When Pb2SnTiO6 in R3m is calculated with WC, the volume is 13.1 Å³ per atom. When HfTiO4 in I-4m2 (at p = 15 GPa) is calculated with PBE+U, the volume is 12.2 Å³ per atom. When Ca2ZrTiO6 in I4/m is calculated with PBE+U, the volume is 12.5 Å³ per atom. We ran DFT (PBEsol) on Sn2ZrTiO6 in R3m and found that its volume is 13.3 Å³ per atom. When hcp Zn in P63/mmc is calculated with revPBE, the volume is 14.2 Å³ per atom. In experiments on it, the volume is 15.21 Å³/atom (diffraction). We ran PBE+U on Sr4LaMn5O15 in C2/m and found that its volume is 11.7 Å³ per atom. We ran r2SCAN meta-GGA on CuAu-I ordered GaInAs2 in P-4m2 (+0.5% (001) biaxial strain) and found that its volume is 25.7 Å³ per atom. We ran PBE+D3(BJ) on Pt3Se4S2 in R3 (+1% (0001) biaxial strain) and found that its volume is 19.1 Å³ per atom.